{"compound": "BeHgCdSe3", "space_group": "Imm2", "method": "r²SCAN", "ΔEf [eV/atom]": -0.6}
{"compound": "CuRu₂Hf₃", "space_group": "#123", "method": "PET-OMat-S (machine-learned potential)", "volume [Å³/atom]": 17}
{"compound": "SnGe₂SeTe₂", "space_group": "#156", "method": "HSE06", "computed direct band gap [eV]": 0.779, "hole effective mass (harmonic mean over directions) [m₀]": 0.171}
{"compound": "Zn₂Ge₂P₃Bi", "space_group": "#5", "method": "LDA", "ΔEf [eV/atom]": 0.0}
{"compound": "Al2S3", "space_group": "C2/m", "method": "HSE06", "average Al-site bond length (6 nearest neighbors) [Å]": 2.424}
{"compound": "AlB₄N₅", "space_group": "#160", "method": "PET-OMat-S+D3(BJ) (machine-learned potential)", "bulk modulus [GPa]": 318}
{"compound": "iron(II) diphosphate (Fe₂P₂O₇)", "space_group": "#12", "method": "PBEsol", "computed energy gap [eV]": 0.3}
{"compound": "Mg3Nd", "space_group": "Fm-3m", "method": "PBEsol+SOC", "density of states within about 0.4 eV of the Fermi energy [states/eV per atom]": 1.892, "largest on-site spin moment [Bohr magnetons]": 3.141, "maximum magnitude of the site-projected orbital moment [Bohr magnetons]": 2.695, "measured": "ordered moment 1.3 μB (for Nd, at 2 K, by neutron diffraction)"}
{"compound": "Ag₃PdHf₂", "space_group": "#99", "method": "PBEsol", "bulk modulus [GPa]": 149}
{"compound": "BiFrF₆", "space_group": "#148", "method": "rVV10", "volume [Å³/atom]": 19}
{"compound": "PbY₂CdO₆", "space_group": "#146", "method": "r²SCAN", "softest optical mode frequency at q = 0 (negative if unstable) [cm^-1]": 103.5}
{"compound": "TiCaN₂", "space_group": "#166", "method": "PBEsol", "bulk modulus [GPa]": 192}
{"compound": "Sn₆SiO₈", "space_group": "#216", "method": "PBEsol", "volume [Å³/atom]": 18, "measured": "Sn6SiO8 (P63mc): volume 18.77 Å³/atom (diffraction)"}
{"compound": "PdNiGe", "space_group": "P4/nmm", "system": "+0.5% uniaxial strain along [001]", "method": "SevenNet-l3i5 (machine-learned potential)", "strain energy per atom [meV per atom]": 0.159, "uniaxial stress (tension positive) [GPa]": 0.714}
{"compound": "AlGa₂BN₄", "space_group": "#111", "method": "HSE06", "electron effective mass m* [m₀]": 0.32}
{"compound": "cesium trifluorostannate (CsSnF₃)", "space_group": "#161", "method": "PBEsol", "ΔEf [eV/atom]": -2.5}
{"compound": "cadmium silicon diphosphide chalcopyrite", "system": "uniaxial strain ∥ [100]: +1%", "method": "r²SCAN", "strain energy per atom [meV per atom]": 0.548, "uniaxial stress (tension positive) [GPa]": 0.835}
{"compound": "Li₅PS", "space_group": "#123", "system": "uniaxial strain ∥ [001]: -0.8%", "method": "r²SCAN+D3(BJ)-ATM", "computed direct band gap [eV]": 2.519}
{"compound": "ordered SrGa₀.₅Al₀.₅", "space_group": "#160", "method": "HSE06+D3(BJ)", "density of states within about 0.2 eV of the Fermi energy [states/eV per atom]": 0.346, "shear modulus (VRH average) [GPa]": 17.86, "aggregate Young's modulus Y (VRH) [GPa]": 44.35, "c11 [GPa]": 81.53, "c12 [GPa]": 13.25, "c13 [GPa]": 8.79}
{"compound": "Ni₂PtCo₂", "space_group": "#12", "method": "PBEsol", "volume [Å³/atom]": 11}
{"compound": "Au₂MoMg", "space_group": "#123", "system": "at the lattice parameters of MgMoIr₂", "method": "v2-sregTM", "density of states within about 0.2 eV of the Fermi energy [states/eV per atom]": 0.420, "Fermi velocity averaged over the Fermi surface [10⁵ m/s]": 5.754}
{"compound": "TiNbMoCu", "space_group": "F-43m", "system": "+1% biaxial strain in the (001) plane, other dimensions held", "method": "PBEsol", "softest optical mode frequency at q = 0 (negative if unstable) [cm^-1]": 164.9}
{"compound": "CdZn₂Se₂Te", "space_group": "#36", "method": "optB86b-vdW", "hole effective mass (harmonic mean over directions) [m₀]": 0.194}
{"compound": "Ga₅InP₃Sb₃", "space_group": "#156", "system": "-2% biaxial strain parallel to (112̄0)", "method": "PBEsol", "strain energy per atom [meV per atom]": 6.734, "mean biaxial stress (tension positive) [GPa]": -2.252}